Calculated properties

Within revPBE, L12 Pd₃Pb is found to have a formation energy of -0.28 eV/atom. Measurements on it find a formation enthalpy of -118.4 kJ/mol (high-temperature direct synthesis calorimetry).
rock-salt MgS (Fm-3m) was studied in HSEsol, where its highest phonon at Γ with LO-TO splitting equals 413 cm⁻¹ and its LO phonon at Γ equals 413 cm⁻¹. Experimentally, it has a zone-centre LO phonon of 430 cm⁻¹ (NaCl type).
Within GGA-PBEsol, PbF2 (Fm-3m) (remark: of the electrons alone, at long wavelengths) is found to have a refractive index of 1.85 and a birefringence of 0.000. Experimentally, it has a refractive index of 1.7649 (cubic, single crystal, at 600 nm).
Within AM05, KF (Fm-3m) is found to have a volume of 19.4 Å³/atom. Experiment gives KF (Fm-3m) a volume of 19.11 Å³/atom (diffraction).
Within GGA-PBEsol, rhombohedral SbI₃ (R-3) is found to have a lattice constant a of 7.425 Å and a lattice constant c of 20.655 Å. Experiment gives it a = 7.505, c = 20.966 Å (rhombohedral, 300 K, hexagonal setting, synchrotron powder XRD).
Within vdW-DF2, Heusler Co₂VGa is found to have a formation energy of -0.18 eV/atom. In the lab, it shows a formation enthalpy of -113 kJ/mol (at 298 K, by direct synthesis calorimetry).
RbCuZrSe₃ (Cmcm) was studied in vdW-DF3-opt2, where its lattice constant a equals 3.887 Å, its lattice constant b equals 15.009 Å and its lattice constant c equals 10.164 Å. As measured, it has a = 3.895 Å (single crystal, 293 K, single-crystal X-ray diffraction, on the paper's own axes).
monoclinic MgWO₄ was studied in r²SCAN, corrected for spin-orbit coupling, where its formation energy equals -2.65 eV/atom. As measured, it has a formation enthalpy of -345.2 kcal/mol (298 K).
Within r²SCAN+rVV10, monoclinic CuF₂ is found to have a volume of 11.3 Å³/atom. When it is measured, the volume is 11.57 Å³/atom (diffraction).
Within r²SCAN, TmPO₄ (I4₁/amd) (remark: without LO-TO splitting) is found to have a highest zone-center phonon frequency of 1069 cm-1. When it is measured, the highest zone-centre phonon is 1061 cm⁻¹ (295 K, micro-Raman).
Cs₃Bi₂Br₉ perovskite was studied in r²SCANh, where its lattice constant a equals 8.032 Å and its lattice constant c equals 9.928 Å. In the lab, it shows a = 7.972, c = 9.867 Å (diffraction).
Y3Sc2Al3O12 (Ia-3d) (on the r2SCAN structure) was studied in an optimally tuned hybrid with spin-orbit coupling, where its calculated band gap equals 7.27 eV. Experimentally, it has a band gap of 6.0 eV (garnet, 298 K).